Simulation summary

Compound  Symmetry  Case  Functional  Remark  Result  experiment
Al5ScN6  P3m1  -  AM05  doubtful: it includes the strain energy of another functional's geometry  formation energy per atom -1.5 eV per atom  -
Ge3Si3N8  Pm  -  HSEsol  -  calculated band gap 4.6 eV  -
HfGeO4  Pmn2_1  -  HSE06@PBE  -  calculated direct band gap 5.765 eV  -
TaCrN2  Cm  -  HSE03  not the ground state  calculated band gap 0.0 eV  -
FeIrMn6N2  Fm-3m  biaxially strained by -2.4% in the (001) plane  DFT (PBE)  -  D_calc 9.953 g/cm3; mean nearest-neighbor separation 1.991 Å; minimum first-shell coordination distance d_min of Mn 1.827 Å; d_max from Mn to its first coordination shell 1.893 Å; strain perpendicular to the (001) plane 1.163 %  -
rh-In2O3  -  -  DFT (PBEsol)  doubtful: it includes the strain energy of another functional's geometry  E − E(Ia-3) 25.01 meV atom⁻¹  -
Cs2AgInCl6 double perovskite  Fm-3m  at 0.5 GPa  DFT (PBE)  -  unit-cell parameter a 10.59 Å; D_calc 3.925 g/cm3; mean nearest-neighbor separation 2.814 Å; minimum first-shell coordination distance d_min of Cl 2.561 Å; d_max from Cl to its first coordination shell 2.733 Å; relative change in volume ΔV/V_0 -1.879 %  Cs2AgInCl6 (cubic double perovskite (elpasolite), Fm-3m) at ambient pressure: a = 10.481 Å (powder XRD)
MgZnCl4  C2/m  -0.8% biaxial strain in the (100) plane  DFT-LDA  -  calculated band gap 4.1 eV  -
AlGa3N4  P-43m  -  DFT (PBEsol)  -  calculated band gap 2.3 eV  Al0.25Ga0.75N (alloy): optical gap 4.2 eV (film, nanostructure, 10 K, approximate absorption edge, waveguide layer in GaN quantum dot heterostructure, photoluminescence excitation)
Co6TiAgC2  P4/mmm  -  DFT (PBEsol)  -  magnetization M 0.1 μB per atom  -
spinel WNa2O4  -  at 10 GPa  PET-OMAD-S (machine-learned potential)  -  mean atomic volume 12 A^3/atom  WNa2O4 (Fd-3m) at ambient pressure: volume 13.59 Å³/atom (298 K, diffraction)
TiSiO4  Cmmm  [001] axis strained uniaxially by +1%  DFT (PBE)  -  unit-cell parameter a 6.268 Å; unit cell dimension b 6.348 Å; c 2.833 Å; D_calc 4.123 g/cm3; mean nearest-neighbor separation 1.842 Å; minimum first-shell coordination distance d_min of Si 1.819 Å  -
Bi7Cs3Se12  Cm  -  r2SCAN meta-GGA  -  hole conductivity effective mass (directional harmonic mean) 0.318 mₑ  -
Hf3ZrO8  Amm2  +1.6% uniaxial strain along [100]  DFT (PBEsol)  doubtful  hole conductivity effective mass (directional harmonic mean) 1.153 mₑ  -
ZnMg2O3  C2/m  biaxially strained by +1.5% in the (001) plane  MACE-MPA-0 (machine-learned potential)  -  mean atomic volume 10 A^3/atom  -
CoRu  Cmmm  -  DFT (PBE)  -  D_calc 10.28 g/cm3; mean nearest-neighbor separation 2.545 Å; unit-cell parameter a 2.726 Å; unit cell dimension b 4.409 Å; c 4.299 Å; average nearest-neighbor distance at the 14-coordinate Co site 2.737 Å  -
Ga3NPAs  P3m1  -  PET-OMAD-S (machine-learned potential)  -  mean atomic volume 18 A^3/atom  -
cubic ScN  -  -  r2SCAN meta-GGA  -  bulk modulus B 213 GPa  bulk modulus 221 GPa (powder, synchrotron XRD in a diamond anvil cell to 53.9 GPa)
FeBi2RuO6  R3  -  PET-OMat-S (machine-learned potential)  without LO-TO splitting  top zone-centre optical mode 609 cm⁻¹  -
Pb2SnHfBa4O12  Cmmm  fixed Ba4HfSnTi2O12 cell  DFT (PBEsol)  -  calculated band gap 1.2 eV  -
Sn2Se3Te  -  atomically thin sheet  DFT (PBE)  doubtful  conduction band minimum below the vacuum level 5.3 eV  -
TiPbBa2O6  Pmm2  [100] axis strained uniaxially by -1.2%  r2SCAN meta-GGA  -  mean atomic volume 14 A^3/atom  -
B2CS  R3m  at 3 GPa  DFT-LDA  -  conduction-band effective mass 0.37 mₑ  -
NaCl-type RbBr  -  -  DFT (PBEsol)  -  mean atomic volume 40 A^3/atom  volume 40.65 Å³/atom (diffraction)
CuPt-ordered AlGaAs2  R3m  +3.6% biaxial strain parallel to (0001), zero out-of-plane strain  DFT (PBE)  -  mean nearest-neighbor separation 2.514 Å; minimum first-shell coordination distance d_min of Ga 2.521 Å; d_max from Ga to its first coordination shell 2.562 Å  -
Ni2PdFe3  C2/m  biaxially strained by -2% in the (001) plane  PET-OMat-S (machine-learned potential)  -  mean atomic volume 12 A^3/atom  -
MoZrN2  P-6m2  +1.5% biaxial strain parallel to (0001), zero out-of-plane strain  r2SCAN+rVV10  -  calculated band gap 0.0 eV  -
In3Ga  Cmmm  -  PET-OMAD-S (machine-learned potential)  doubtful: it relaxed to a cell whose proportions differ from the given one's by over 8%  mean atomic volume 24 A^3/atom  -
Ta2Ti  Fd-3m  fixed HfTa2 cell  WC  -  magnetization M 0.3 μB per atom  -
Zn3CdTe4  P3m1  biaxially strained by +2.4% in the (0001) plane  DFT (PBEsol)  -  mean atomic volume 30 A^3/atom  -
TiMgO3  I4/mcm  -  AM05  doubtful  hole conductivity effective mass (directional harmonic mean) 0.630 mₑ  -
NiPd2CoGe4  Pm  [001] axis strained uniaxially by +0.75%  DFT-LDA  -  calculated band gap 0.0 eV  -